Computed values

[r2SCAN+D3(BJ)] C3H9IGe (space group P21/m), with the lattice vectors of C3H9ISn: calculated energy band gap = 4.6 eV
[HSE] CsAgAu2Se2 (space group C2/m): calculated energy band gap = 2.6 eV
[optB86b-vdW] Co3NiPt2 (space group P3m1), with the lattice vectors of Ru3Pt2Ni: calculated energy band gap = 0.0 eV
[AM05] HfO8Sb2Sr (space group P-3m1): calculated energy band gap = 2.4 eV
[DD-PBE0] Pb4Ga4GeS12 (space group P-421c), +3.6% biaxial strain in the (001) plane: calculated energy band gap = 3.4 eV [experiment: unstrained Pb4Ga4GeS12 (P-421c): band gap 2.35 eV (optical spectrum)]
[LDA+SOC] In2Te (space group P63/mmc), with the lattice vectors of In2Se: calculated energy band gap = 0.0 eV
[revPBE0] BeSeTe2Zn2 (space group Imm2): calculated energy band gap = 3.2 eV
[B3LYP] Sr3MoO6 (space group P21/c): calculated energy band gap = 4.0 eV
[r2SCAN+rVV10] C7H10N2O2 (space group P-1), under 4 GPa pressure: calculated energy band gap = 4.5 eV
[HSE06@PBE] scheelite-type BaO4W (space group I41/a), (001) plane strained biaxially by -2.25%, remaining dimensions unchanged: calculated energy band gap = 6.5 eV
[HSE] Cu3NiTe4 (space group P-43m), with the lattice vectors of Cu3ZnTe4: calculated energy band gap = 0.0 eV
[GGA-PBEsol] ordered Cd0.25Zn0.75O (space group R-3m), (0001)-plane biaxial strain: -1%: calculated energy band gap = 0.3 eV [experiment: Cd0.25Zn0.75O (alloy, P63mc): band gap 2.46 eV (film, near-band-edge luminescence)]